[Stillinger-Weber (force field)] wurtzite cadmium(II) sulfide, +2.4% equibiaxial strain in (11-20): V/N = 25.7 Å³/atom [lab value: unstrained CdS (P63mc): volume 25.12 Å³/atom (diffraction)]
[MS2] Ti5C2N3 in R-3m, -2% biaxial strain in the (0001) plane: N(E) within ~0.2 eV of E_F = 0.304 states/eV per atom, E(ε) − E(0) = 16.17 meV atom⁻¹, ⟨σ_∥⟩ (tension positive) = -13.03 GPa
[DFT (PBEsol)] MnTi2SnO6 in R3, no. 146: net spin moment = 0.50 Bohr magnetons per atom
[PBE+D3(BJ)] SbNbAs2F2 in P-6m2, no. 187: V/N = 17.6 Å³/atom